formula & symmetry & system & theory & remark & result & measured \\
\hline
RhIrO$_{4}$ & Cmmm, No. 65 & (100) face, 9.6 Å film & PBE & - & surface energy 1.51 J/m2 & - \\
SbGaSe$_{2}$Te & R3m, No. 160 & two-dimensional structure, 1 layer & PBE+D3(BJ) & doubtful & electron affinity 4.29 eV & - \\
Sn$_{4}$GeSi$_{7}$ & Pm, No. 6 & neutral tin vacancy (V$_{\mathrm{Sn}}$) (site 3 of 4), 24-atom cell & AM05 & - & computed gap between filled and empty levels 0.000 eV & - \\
VSe$_{2}$ & - & two-dimensional structure, under +1.5% of biaxial strain in its plane & RPBE & not the ground state & work function 4.84 eV & - \\
VSi$_{5}$C$_{6}$ & P$\bar{4}$m2, No. 115 & antimony incorporated on the silicon sublattice (Sb$_{\mathrm{Si}}$) (site 3 of 3), 10% Sb & PBEsol & - & lattice constant a 3.137 Å; lattice constant c 13.32 Å; mean distance from the doped site to its 4 nearest neighbours 2.083 Å; change in volume per atom 3.762 % & - \\
marcasite-type RuAs2 & Pnnm & (010) surface, 9.3 Å film & r2SCAN & doubtful: the k-mesh, or the interpolation on it, may be too coarse & work function 5.02 eV & - \\
Mo$_{4}$S$_{5}$Se$_{3}$ & P3m1, No. 156 & - & r²SCANh & - & computed widest gap near the Fermi level 0.963 eV; computed gap between filled and empty levels 0.963 eV & - \\
Ga$_{2}$AlInO$_{6}$ & R3, No. 146 & - & MACE-MPA-0 (machine-learned potential) & - & volume 10.4 Å³/atom & - \\
Al$_{3}$GaP$_{4}$ & P$\bar{4}$3m, No. 215 & - & GFN1-xTB (tight binding) & - & volume 21.6 Å³/atom & - \\
2H-WS$_{2}$ & P6$_{3}$/mmc, No. 194 & two-dimensional structure, 2 layers & HSE06@PBE & - & computed smallest direct gap 2.378 eV & WS2 (P63/mmc): smallest direct gap = 1.97 eV (roughly, as the A exciton's energy, at an unstated temperature, by spectroscopic ellipsometry, on exfoliated multilayer flakes) \\
CsRbAgSbCl$_{6}$ & F$\bar{4}$3m, No. 216 & - & PET-OMAD-S+D3(BJ) (machine-learned potential) & - & elastic Debye temperature 188.8 K & - \\
CdAs2O6 & P-31m & (11-20) surface, 9.8 Å film & PBE & - & electron affinity 5.93 eV & - \\
GaAlO$_{3}$ & R3c, No. 161 & (11$\bar{2}$0) face, 9.9 Å film & LDA & - & ionization energy 7.42 eV & - \\
HfSnC$_{2}$ & P$\bar{4}$m2, No. 115 & - & PBE & - & density 8.131 g/cm³; mean distance to the nearest neighbour 2.192 Å; mean distance from Hf to its 4 nearest neighbours 2.183 Å; mean distance from Sn to its 4 nearest neighbours 2.218 Å & - \\
Sc$_{2}$In & P6$_{3}$/mmc, No. 194 & (10$\bar{1}$0) face, 17.3 Å film & PBEsol & - & work function 3.78 eV & - \\
CuIn$_{2}$ & C2/m, No. 12 & (010) face, 5.2 Å film & PET-OMAD-S (machine-learned potential) & - & surface energy 0.68 J/m2 & - \\